First-principles data

Calculations on orthorhombic Cu1 Pd1 S2 in Pmna, orthorhombic with DFT (r2SCAN) yield an elastic shear modulus of 15 GPa and a Young's modulus of elasticity of 43 GPa.

With DFT (r2SCAN), we obtain for tetragonal B2 Fe2 Gd1 in I4/mmm, tetragonal an elastic shear modulus of 77 GPa and a Young's modulus of elasticity of 195 GPa.

Calculations on orthorhombic barium monoferrite in Cmc21, orthorhombic with r2SCAN+U yield an elastic shear modulus of 32 GPa and a Young's modulus of elasticity of 85 GPa.

With r2SCAN+rVV10, we obtain for coloradoite (mercuric telluride) an elastic shear modulus of 13 GPa and a Young's modulus of elasticity of 36 GPa. In experiments on it, the shear modulus is 14.7 GPa and the Young's modulus is 39.4 GPa (290 K, Hill average from single-crystal stiffnesses).

With r2SCAN+rVV10, we obtain for trigonal ordered CdTe0.2Se0.8 in P3m1, trigonal an elastic shear modulus of 14 GPa and a Young's modulus of elasticity of 38 GPa.

Calculations on cadmium telluride with r2SCAN+rVV10 yield an elastic shear modulus of 13.6 GPa and a Young's modulus of elasticity of 36.9 GPa. In the lab, it shows a shear modulus of 14.2 GPa and a Young's modulus of 37 GPa (zincblende).

Calculations on tetragonal Ag1 Ga1 Hg2 S4 in I-42m, tetragonal with DFT (r2SCAN) yield an elastic shear modulus of 17 GPa and a Young's modulus of elasticity of 46 GPa.

With DFT (r2SCAN), we obtain for hexagonal MnNiGe in P63/mmc an elastic shear modulus of 67 GPa and a Young's modulus of elasticity of 173 GPa.